Calculated properties

1. Al2O6SrTh (Cmcm, No. 63): PBE0 magnetic moment per atom 0.00 μ_B/atom
2. Zr5Sn3 (P63/mcm): DFT-r2SCAN E_form -0.63 eV per atom; vs expt.: formation enthalpy -570 kJ/mol
3. Ca4Ga6Pt7 (Im-3m, No. 229), (110)-oriented surface: DFT-r2SCAN surface energy 1.25 J m-2
4. Hf2AgN (Cmcm): DFT-r2SCAN calculated density 12.70 g/cm3, formation energy with respect to competing phases 28 meV per atom, cohesion energy 6.10 eV per atom, Fermi-level density of states 0.30 per eV per atom
5. O6ReW (Fm-3m, No. 225): DFT-r2SCAN calculated density 7.22 g/cm3, formation energy with respect to competing phases 23 meV per atom, cohesion energy 6.09 eV per atom, Fermi-level density of states 0.16 per eV per atom
6. BMoSn (Cmcm, No. 63): DFT-r2SCAN E_form -0.12 eV per atom
7. AgS2 (C2/m, No. 12), (100)-oriented surface: DFT-r2SCAN DFT-r2SCAN adsorption energy of atomic oxygen 1.47 eV, OH adsorption energy (r2SCAN) 0.94 eV, difference in adsorption energy (O minus OH) at the r2SCAN level 0.53 eV
8. O40Si8SnSr23 (P4, No. 75): DFT-r2SCAN E_form -3.15 eV per atom
9. LiY7Cu16O32 (P2): DFT-HSE06 (remark: the magnetic order is undecided) magnetic moment per atom 0.00 μ_B/atom
10. As3GeN4Sr12 (Pm, No. 6): DFT-r2SCAN shear modulus 28 GPa, Young's modulus 70 GPa
11. Hf4N5Rb (R3m, No. 160): DFT-r2SCAN area fraction of the dominant facet family in the Wulff shape 70 %, elongation of the Wulff shape 1, Wulff crystal sphericity 0.63
12. Re3B4 (P63/mmc), dilute Cu solute: DFT-r2SCAN copper heat of solution 2.43 eV, E_sol(Cu) at the solubility limit 2.43 eV, relaxation volume of the Cu solute -1.6 Å^3, change in heat of solution ΔH_sol on going from the elemental reference to saturation 0.00 eV